First-principles data

RPBE predicts that a (010)-oriented surface of Cs$_{2}$ZrPAs (space group #71) (film thickness 10.7 Å) has a work function of 2.3 eV.

DFT-PBEsol gives CrMoN$_{2}$ (space group #25) a lattice constant a of 2.708 Å, a lattice constant b of 2.768 Å and a lattice constant c of 4.762 Å.

r2SCAN+rVV10 gives a free-standing 2D crystal of α-tin(II) selenide (1L) an electron affinity of 3.3 eV. Experimentally, SnSe (orthorhombic (GeS-type, Pnma)) has an electron affinity of 4.03 eV ((100) face, photoemission plus optical absorption).

DFT-PBEsol gives a neutral zinc vacancy in ordered Mg$_{0.5}$Zn$_{0.5}$O (space group #166) (in-plane biaxial strain of +2.4%, (0001) orientation (pseudocubic {111}), 28-atom simulation cell, elemental phases as reference) a formation energy of 4.9 eV.

DFT-PBE predicts that P substituting for Ge (site 1 of 4) in SnGe4 (space group C2/m) (4.17% P) has a lattice constant a of 13.91 Å, a lattice constant b of 4.219 Å, a lattice constant c of 10.26 Å, a mean distance from the doped site to its 4 nearest neighbours of 2.522 Å and a change in volume per atom of 0.094 %.

BLYP gives AgLiTa$_{2}$O$_{6}$ (space group #146) a calculated widest gap near the Fermi level of 2.361 eV and a calculated gap between filled and empty levels of 2.361 eV.

PET-MAD-S 1.6 (machine-learned potential) gives Ti$_{3}$SeS$_{2}$ (space group #8) a volume of 16 Å³/atom.

DFT-PBEsol predicts that a neutral zirconium vacancy in ordered Zr$_{0.4}$Ti$_{0.6}$N (space group #166) (40-atom host supercell) has a density of states within about 0.4 eV of the Fermi level of 0.349 states/eV per atom.

DFT (LDA) gives a neutral tellurium vacancy (site 2 of 5) in ordered MoS$_{0.75}$Te$_{1.25}$ (space group #8) (24-atom simulation cell, with respect to the elemental phases) (remark: doubtful: it includes the strain energy of another functional's geometry) a formation energy of 3.0 eV.

MACE-MPA-0 (machine-learned potential) predicts that WFeCo$_{2}$P$_{2}$ (space group #31) has a volume of 11 Å³/atom.

DFT-PBE predicts that a free-standing 2D crystal of ordered W$_{0.5}$Mo$_{0.5}$S$_{1.5}$Se$_{0.5}$ (space group #8) (1L) (remark: doubtful) has an electron affinity of 4.2 eV.

DFT-PBE predicts that a (11$\bar{2}$0)-oriented surface of PbSnSSe (space group #160) (film thickness 8.5 Å) has a surface energy of 0.2 J/m2.

optB88-vdW gives a sheet of BiSbSeTe2 (space group R3m) (2 layers) (remark: doubtful) an ionization energy of 5.3 eV.

DFT-PBEsol gives a (001) film of SnO2 (about 8 Å thick) a calculated band gap of 0.7 eV.

DFT-PBEsol predicts that a (001)-oriented surface of fcc nickel (film thickness 6.9 Å) has a mean distance to the nearest neighbour of 2.407 Å, a distance between the film's outermost nuclei of 5.099 Å and a shortest distance between two atoms of 2.407 Å.

DFT-r2SCAN predicts that a neutral sulfur antisite on the selenium site (site 1 of 2) in ordered PbS$_{0.25}$Se$_{0.75}$ (space group #47) (32-atom simulation cell, with respect to the elemental phases) (remark: doubtful: it includes the strain energy of another functional's geometry) has a formation energy of 0.0 eV.

r2SCAN+rVV10 gives a (010)-oriented surface of TaWMo$_{2}$Si$_{8}$ (space group #35) (film thickness 3.9 Å) a density of states within about 0.2 eV of the Fermi level of 1.011 states/eV per atom.

DFT-HSE06 predicts that a germanium-for-aluminum substitution (site 2 of 4) in Al$_{7}$P$_{3}$As$_{4}$ (space group #5) (substitution level 1/14) (remark: doubtful) has a net spin moment of the cell of 0.485 μB and a largest spin moment on one atom of 0.073 μB.

PET-OMAD-S (machine-learned potential) predicts that a bromine-for-sulfur substitution (site 2 of 4) in GeSb$_{2}$S$_{4}$ (space group #160) (substitution level 1/16) (remark: doubtful: it includes the strain energy of another functional's geometry) has a substitution energy of 0.0 eV.

AM05 predicts that a slab model of the (10$\bar{1}$0) surface of Mg$_{2}$PtSi (≈7-Å-thick layer with the outermost Mg substituted by In, indices in the ordered crystal's lattice basis) has a work function of 4.2 eV.

PBE+D3(BJ) gives an antimony-for-selenium substitution (site 2 of 4) in WSSe (space group #156) (substitution level 1/12) a lattice constant a of 3.215 Å, a lattice constant c of 25.12 Å, a mean distance from the doped site to its 3 nearest neighbours of 2.785 Å and a change in volume per atom of 0.748 %.

SevenNet-0+D3(BJ) (machine-learned potential) predicts that a (11$\bar{2}$0)-oriented surface of anti-CdCl2-type cesium monoxide (space group #166) (film thickness 14.4 Å) has a surface energy of 0.3 J/m2.

PBE+D3(BJ) gives a (100)-oriented surface of BaCdPF (space group #129) (film thickness 8.7 Å) a calculated band gap of 1.1 eV.

DFT-PBE predicts that ordered Sn$_{0.5}$Ge$_{0.25}$Si$_{0.25}$ (space group #160) has a density of states within about 0.4 eV of the Fermi level of 0.205 states/eV per atom.

DFT-PBEsol predicts that a neutral C vacancy (next to 4 Ta and 2 Zr) in ZrTa4C5 (space group I4/m) (30-atom cell, from the pure elements) has a formation energy of 0.6 eV.

WC gives ZnTlAlO$_{4}$ (space group #160) a calculated band gap of 0.8 eV.

PET-OMAD-S (machine-learned potential) gives Hf$_{6}$Al$_{2}$CN (space group #12) a formation energy of -0.8 eV/atom.

WC gives a (110)-oriented surface of zinc-blende gallium(III) arsenide (space group #216) (film thickness 12.2 Å) an ionization energy of 4.9 eV. In experiments on it, the ionisation energy is 5.4 eV (single crystal, (110) face, cleaved surface, photoelectric yield spectra).

DFT-PBE predicts that the (010) surface of SiGe (space group Imm2) (12.9 Å film, hydrogen-capped) has an electron affinity of 3.8 eV.

revPBE predicts that ZrTi$_{2}$GeO$_{8}$ (space group #6) (remark: doubtful: it includes the strain energy of another functional's geometry) has a formation energy of -2.6 eV/atom.

DFT-PBE predicts that a (001)-oriented surface of rock-salt titanium monocarbide (film thickness 10.8 Å) has a surface energy of 1.6 J/m2. Measurements on TiC (Fm-3m) find a mean surface energy of 1.19 J/m² (polycrystal).

DFT-PBEsol gives ordered Sr$_{0.5}$Ca$_{0.5}$CO$_{3}$ (space group #148) a formation energy of -2.4 eV/atom.